{"formula": "Y2C", "sg": "P-3m1", "xc": "r2SCAN-L", "volume [Å³ per atom]": 23.0, "expt.": "Y2C (R-3m): volume 22.71 Å³/atom (diffraction)"}
{"formula": "W3MoSe4Te4", "sg": "Pmm2", "xc": "rVV10", "volume [Å³ per atom]": 24.2}
{"formula": "Cd2MgS2Te", "sg": "Imm2", "xc": "mBEEF", "volume [Å³ per atom]": 27.8}
{"formula": "AlB2", "sg": "P6/mmm", "case": "+1% strain applied along the [0001] axis", "xc": "LDA", "volume [Å³ per atom]": 8.3}
{"formula": "Ga5Al2SbAs6", "sg": "R3m", "case": "+2% strain applied along the [11-20] axis", "xc": "PBEsol", "volume [Å³ per atom]": 23.8}
{"formula": "ScAsS2", "sg": "P1", "xc": "rev-vdW-DF2", "volume [Å³ per atom]": 23.5}
{"formula": "WGa", "sg": "Cmcm", "xc": "PBEsol", "volume [Å³ per atom]": 15.0}
{"formula": "LiNbO3-type MgTiO3", "sg": "R3c", "xc": "PET-OMat-S (machine-learned potential)", "volume [Å³ per atom]": 10.5, "expt.": "MgTiO3 (R-3): volume 10.25 Å³/atom (diffraction)"}
{"formula": "Y3Ru2Cd", "sg": "P4/mmm", "xc": "PBEsol", "volume [Å³ per atom]": 21.0}
{"formula": "ordered Ba0.5Ca0.5Ge2S5", "sg": "P1", "xc": "r²SCAN", "volume [Å³ per atom]": 23.1}
{"formula": "Na2CaSnSTe3", "sg": "Cm", "case": "under biaxial strain of +3% in the (100) plane", "xc": "PBEsol", "volume [Å³ per atom]": 37.2}
{"formula": "Ga3PSb2", "sg": "P3m1", "xc": "OFR2", "volume [Å³ per atom]": 25.4}
{"formula": "zinc-blende MgSe", "sg": "F-43m", "case": "-1.2% biaxial strain in the (001) plane", "xc": "PET-OMAD-S (machine-learned potential)", "volume [Å³ per atom]": 26.0}
{"formula": "Ba4Sr2Te3S3", "sg": "Cm", "xc": "r²SCAN", "volume [Å³ per atom]": 36.4}
{"formula": "Au3VSe4", "sg": "P-43m", "xc": "PET-MAD-S 1.6 (machine-learned potential)", "volume [Å³ per atom]": 26.5}
{"formula": "pyrite-type MgO2", "xc": "r²SCAN", "volume [Å³ per atom]": 9.4}
{"formula": "Ta2Sn", "sg": "P6_3/mmc", "xc": "PET-OMat-S (machine-learned potential)", "volume [Å³ per atom]": 19.2}
{"formula": "TaMo6", "sg": "R-3m", "case": "under biaxial strain of -1% in the (0001) plane", "xc": "r²SCAN", "volume [Å³ per atom]": 15.8}
{"formula": "Hf3Si2", "sg": "P4/mbm", "case": "under biaxial strain of -1% in the (001) plane", "xc": "PET-OMat-S (machine-learned potential)", "volume [Å³ per atom]": 17.9}
{"formula": "ordered Sn0.5Ge0.5O", "sg": "P4/nmm", "case": "+1% strain applied along the [100] axis", "xc": "rev-vdW-DF2", "volume [Å³ per atom]": 17.0}
{"formula": "Mo3Rh", "sg": "Pm-3n", "xc": "TM", "volume [Å³ per atom]": 15.2}
{"formula": "GeO2", "sg": "Pna2_1", "case": "-0.5% strain applied along the [100] axis", "xc": "r2SCAN+rVV10", "volume [Å³ per atom]": 14.7, "expt.": "unstrained GeO2 (P42/mnm): volume 9.23 Å³/atom (diffraction)"}
{"formula": "Al3Rh3Ni2PdZn3", "sg": "Imm2", "xc": "r²SCAN", "volume [Å³ per atom]": 12.9}
{"formula": "cubic antiperovskite Mg3NSb", "xc": "SevenNet-0 (machine-learned potential)", "volume [Å³ per atom]": 16.8}